Crystal	Space group	System	Theory	Remark	Result	experiment
ScNbPS2	R3m	-	LDA	-	computed E$_{gap}$ 0.00 eV	-
Ga3AlN2AsP	Cm	+0.75% biaxial strain in the (010) plane	LDA	-	N(E) within ~0.2 eV of E$_F$ 0.098 states/eV per atom; total energy per atom referenced to zero strain 1.036 meV/atom; mean in-plane stress σ$_∥$ (positive = tensile) 1.472 GPa	-
Ag$_2$TaNbO$_6$	R3	(0001)-plane biaxial strain: +2%, cell clamped out of plane	HSE06@PBE	-	computed direct gap E$_g$,dir 4.021 eV	-
ordered Ga$_{0.75}$Al$_{0.25}$As	Amm2	P = 8 GPa	LDA	without LO-TO splitting	ω$_{max}$(Γ) 410 1/cm	-
beta-disilver telluride	P2$_1$/c	-1.5% (010) biaxial strain	PBEsol	-	average volume per atom 21.6 A^3/atom	unstrained Ag2Te (P21/c): volume = 22.58 Å³/atom (295 K, diffraction)
CdInAlO4	R3m	+1.5% biaxial strain in the (0001) plane	LAK	-	average electron effective mass 0.26 m_e	-
Co3NiSi4	R3	-	r2SCAN	-	average volume per atom 10.6 A^3/atom	-
Nb$_6$Cr$_4$Fe$_7$C$_5$	C2/m	-	PBE	-	largest local magnetic moment (spin contribution) 1.640 μ_B	-
ordered InSe$_{0.25}$S$_{0.75}$	P$\bar{3}$m1	+2% (0001) biaxial strain	r2SCAN+D3(BJ)	-	lattice parameter a 3.987 Å; c lattice constant 32.42 Å; density ρ 4.721 g cm⁻³; mean nearest-neighbour (NN) spacing 2.571 Å; distance from sulfur to the closest atom in its first coordination shell 2.549 Å; maximum first-shell bond length around sulfur 2.549 Å	-
Cs$_2$Ag$_2$Br$_3$Cl$_3$	Fmm2	-	PBEsol	-	ΔE$_f$ -1.12 eV atom⁻¹	-
4H-carbon	-	-	PBEsol	-	isotropic shear modulus μ (Hill approximation) 530.1 GPa; polycrystalline Young's modulus (Hill) 1143 GPa; elastic constant C$_{11}$ 1197 GPa; elastic constant C$_{12}$ 109.4 GPa; elastic constant C$_{13}$ 42.82 GPa	C (diamond, Fd-3m): shear modulus = 532.6 GPa (single crystal, GHz-ultrasonic interferometry), Young's modulus = 1200 GPa (natural diamond)
C15 ZrMn2	Fd-3m	-	RPBE	doubtful: it includes the strain energy of another functional's geometry	ΔE$_f$ -0.17 eV atom⁻¹	ZrMn2 (P63/mmc): formation enthalpy = -74.1 kJ/mol, or -0.256 eV/atom (powder, high-temperature direct synthesis calorimetry)
Ta$_2$Ru$_2$NiCo$_3$	C2/m	-	MACE-MPA-0 (machine-learned potential)	-	average volume per atom 13.2 A^3/atom	-
GeSi3	R3m	at 3 GPa	GFN1-xTB (tight binding)	-	average volume per atom 21.8 A^3/atom	-
yttrium orthoniobate	P$\bar{4}$m2	-	rVV10	doubtful	average electron effective mass 0.63 m_e	-
vanadium(IV) sulfide	P$\bar{3}$m1	-	rev-vdW-DF2	without LO-TO splitting	ω$_{max}$(Γ) 437 1/cm	highest zone-centre phonon = 390 cm⁻¹ (powder, 5 K, far-infrared absorption in a CsI pellet)
ordered Sn$_{0.5}$Si$_{0.5}$C	P$\bar{4}$m2	(110)-plane biaxial strain: +3%, cell clamped out of plane	PBEsol	-	mean nearest-neighbour (NN) spacing 2.022 Å; distance from silicon to the closest atom in its first coordination shell 1.967 Å; maximum first-shell bond length around silicon 1.967 Å	-
Ba3CrF10	Cmcm	-	PBE+U	-	largest local magnetic moment (spin contribution) 2.140 μ_B	-
lead monoselenide	-	atomically thin sheet	PBEsol	-	CBM depth below vacuum 3.29 eV	-
zinc tin trioxide	C2/m	under uniaxial strain of -3% in the [001] direction	LDA	-	total energy per atom referenced to zero strain 3.605 meV/atom; applied uniaxial stress (σ > 0 for tension) -2.966 GPa	-
SrHfMn2Ga10	Pmmm	-	LDA	-	ΔE$_f$ -0.24 eV atom⁻¹	-
GaAl3P4	Cm	-	SCAN	doubtful: it includes the strain energy of another functional's geometry	ΔE$_f$ -0.68 eV atom⁻¹	-
Ti$_8$Mo$_4$CN$_3$	P$\bar{3}$m1	P = 16 GPa	PBEsol	-	computed E$_{gap}$ 0.00 eV	-
Si$_2$P$_2$O	I4/mmm	-	MACE-MPA-0 (machine-learned potential)	-	average volume per atom 18.9 A^3/atom	-